Computed values

| crystal | symmetry | system | method | remark | result | experiment |
|---|---|---|---|---|---|---|
| Ta2MoCN2 | P-6m2, No. 187 | - | PBE | - | density of electronic states g(E) within roughly 0.2 eV on either side of the Fermi level 0.318 states/eV per atom | - |
| ordered Sc0.8In0.2N | C2/m, No. 12 | +0.8% strain applied along the [001] axis | LDA | - | computed direct band gap 1.269 eV | - |
| VMoTe4 | P-6m2, No. 187 | - | PBE | - | net magnetization 0.16 μ_B/atom | - |
| ordered Hf0.25Zr0.75O2 | C222, No. 21 | - | MACE-MPA-0+D3(BJ) (machine-learned potential) | - | ΔE_f -3.58 eV per atom | - |
| GaAlP2 | P3m1 | on the lattice of GaAlAs2 | PBEsol | - | lowest optical phonon frequency at Γ (imaginary shown as negative) 72.84 cm⁻¹ | - |
| L10 FePd | P4/mmm, No. 123 | under an applied pressure of 7.5 GPa | r²SCAN | - | atomic volume 13.2 Å3/atom | - |
| PrNiSn3 | Cmcm | - | PBE | - | atomic volume 24.5 Å3/atom | - |
| MgZnO2 | P3m1 | +0.5% biaxial strain in the (0001) plane | PBE | - | lowest optical phonon frequency at Γ (imaginary shown as negative) 130.1 cm⁻¹; average high-frequency dielectric constant 3.779 | - |
| Al2NP | P3m1, No. 156 | ε_biax = -1.2% in the (0001) plane | PBEsol | doubtful: the k-mesh, or the interpolation on it, may be too coarse; without LO-TO splitting | highest Γ-point phonon frequency 644 cm⁻¹ | - |
| anatase-type SnO2 | - | - | GLLB-SC | - | conduction-band effective mass 0.28 m0 | SnO2 (P42/mnm): electron mass 0.3 m_e (density-of-states) |
| GaNbS4 | P-6m2, No. 187 | - | PBE+D3(BJ) | - | density of electronic states g(E) within roughly 0.2 eV on either side of the Fermi level 1.005 states/eV per atom | - |
| CdHg2Zn3O6 | Cm | - | PBEsol | - | lattice constant a 18.70 Å; b-axis length 3.349 Å; c lattice constant 5.416 Å; calculated density 7.886 g cm⁻³; mean distance to the closest neighbouring atom 2.038 Å; β angle of the conventional unit cell 90.41 ° | - |
| GeCO4 | C2, No. 5 | with the lattice vectors of SiCO4 | PBE | - | mean distance to the closest neighbouring atom 1.470 Å; mean bond length between the Ge site and its 4 nearest neighbours 1.768 Å | - |
| VNiSi | F-43m, No. 216 | - | PET-OMat-S (machine-learned potential) | - | bulk modulus K 158 GPa | - |
| Cs2SnGeBr3Cl3 | Pmmm, No. 47 | - | PBEsol | - | ΔE_f -1.37 eV per atom | - |
| Sr2GeSi2O8 | P4bm | - | SevenNet-l3i5 (machine-learned potential) | - | atomic volume 13.6 Å3/atom | - |
| WMoSe2Te2 | P-6m2 | - | rev-vdW-DF2 | - | atomic volume 22.8 Å3/atom | - |
| CeCu3GaAl | P2/m | +1.2% biaxial strain in the (010) plane | LDA | - | computed bandgap energy 0.00 eV | - |
| Gd3GeSi | Cmmm | - | PBE+U | - | ΔE_f -0.70 eV per atom | - |
| SrIn2P2 | P63/mmc | - | r²SCAN | without LO-TO splitting | highest Γ-point phonon frequency 286 cm⁻¹ | - |
| Ta2WMo2C5 | P3m1, No. 156 | - | PBE | doubtful: it includes the strain energy of another functional's geometry | ΔE_f -0.19 eV per atom | - |
| Mg2Cd6S3Se5 | Cm, No. 8 | ε_biax = -2% in the (001) plane | r²SCAN | - | conduction-band effective mass 0.15 m0 | - |
| HfMoN2 | P-3m1, No. 164 | - | PBE | - | lowest optical phonon frequency at Γ (imaginary shown as negative) 147.2 cm⁻¹ | - |
| CsLi3S2 | P-3m1 | - | WC | - | conduction-band effective mass 0.43 m0 | - |
| NbWS2Se2 | P-6m2, No. 187 | - | GFN1-xTB (tight binding) | - | atomic volume 17.4 Å3/atom | - |
| BaMnSb2 | I4/mmm, No. 139 | +3% equibiaxial strain in (001), other strain components zero | LDA | - | largest local spin magnetic moment μ_spin 3.697 Bohr magnetons | BaMnSb2 (I4/mmm): ordered moment 3.95 μB (for Mn, at 4 K, by neutron diffraction, on a single crystal) |
| PbHgTe2 | P3m1 | - | rVV10 | doubtful: the gap is so narrow that the bands may be inverted | conduction-band effective mass 0.09 m0 | - |
| Sr2PdO3 | Immm | - | GLLB-SC | - | computed direct band gap 1.345 eV | - |
| Zr6Mn7Al16 | Fm-3m, No. 225 | - | PBE | - | largest local spin magnetic moment μ_spin 2.510 Bohr magnetons | - |
| Ni3N4 | Fd-3m, No. 227 | with the lattice vectors of Ni3O4 | r²SCAN | - | density of electronic states g(E) within roughly 0.4 eV on either side of the Fermi level 0.575 states/eV per atom | - |
| PbSi4C5 | I-4 | - | PBEsol | - | bulk modulus K 194 GPa | - |
| CsInClBr | P4mm, No. 99 | - | LDA | - | computed direct band gap 2.700 eV | - |